| crystal | space group | method | volume per atom [Å³ per atom] | measured |
|---|---|---|---|---|
| MgCdSi | Pm | r2SCAN | 21.1 | - |
| monoclinic Ba2La2NiAs4 | P2/m, monoclinic | r2SCAN | 29.5 | - |
| AgGaS2 | P2/m | r2SCAN | 22.0 | AgGaS2 (I-42d): volume = 21.15 Å³/atom (diffraction) |
| Cu2Ge2MoTe5 | P1 | r2SCAN+rVV10 | 26.0 | - |
| Ti16OsCu5Te2 | P1 | HSE06+D3 | 15.1 | - |
| triclinic Sn3Si | P-1, triclinic | r2SCAN | 31.3 | - |
| tetragonal CrAgAl2 | P4mm, tetragonal | r2SCAN | 15.5 | - |
| trigonal NbCr2C2 | P-3m1, trigonal | r2SCAN | 11.2 | - |
| monoclinic In2CrO3 | P21/c, monoclinic | r2SCAN+U | 15.4 | - |
| hexagonal Zr3VB8 | P6/mmm, hexagonal | r2SCAN | 9.6 | - |
| tetragonal ZnPtO2 | P42/m, tetragonal | r2SCAN | 12.4 | - |
| orthorhombic PdSc2O4 | Immm, orthorhombic | r2SCAN | 12.5 | - |
| orthorhombic Ba2NiAs2 | Pbam, orthorhombic | r2SCAN | 30.1 | - |
| CsSrRhH6 | F-43m | r2SCAN | 15.2 | - |
| orthorhombic CuCoCr2Te6 | Pmm2, orthorhombic | r2SCAN+rVV10 | 24.5 | - |
| ScTaO3S | C2/m | r2SCAN+rVV10 | 13.1 | - |
| orthorhombic WAl2As4 | Pmn21, orthorhombic | r2SCAN+rVV10 | 21.3 | - |
| ScIn3O6 | P1 | r2SCAN | 12.8 | - |
| hexagonal Mo2MnIr9 | P63/mmc, hexagonal | r2SCAN+rVV10 | 14.2 | - |
| orthorhombic Ca7B2 | Pmc21, orthorhombic | r2SCAN | 33.5 | - |
| trigonal ZnGaN2 | P3m1, trigonal | r2SCAN | 12.2 | - |
| tetragonal iron digermanide | P4/mmm, tetragonal | r2SCAN | 15.3 | - |
| Fe7Rh4Ga | P-3m1 | r2SCAN | 12.8 | - |
| orthorhombic MnCo2Ir | Pmmm, orthorhombic | r2SCAN | 12.4 | - |
| LiSn | R-3m | r2SCAN | 24.2 | LiSn (P2/m): volume = 20.53 Å³/atom (diffraction) |
| tetragonal SrVO3 | P4mm, tetragonal | HSE06 | 11.6 | SrVO3 (Pm-3m): volume = 11.33 Å³/atom (diffraction) |
| tetragonal BaAgZnO3 | P4/nmm, tetragonal | r2SCAN | 16.9 | - |
| hexagonal PtV4N3 | P63/mmc, hexagonal | r2SCAN | 10.1 | - |
| cubic Mn2WO4 | Fd-3m, cubic | r2SCAN+U | 12.2 | - |
| Li2CrNb2S6 | P-3m1 | r2SCAN+rVV10 | 16.6 | - |
| tetragonal Mn3Co4Ga | I4/mmm, tetragonal | r2SCAN | 11.4 | - |
| tetragonal WCu | P4/nmm, tetragonal | r2SCAN | 13.7 | - |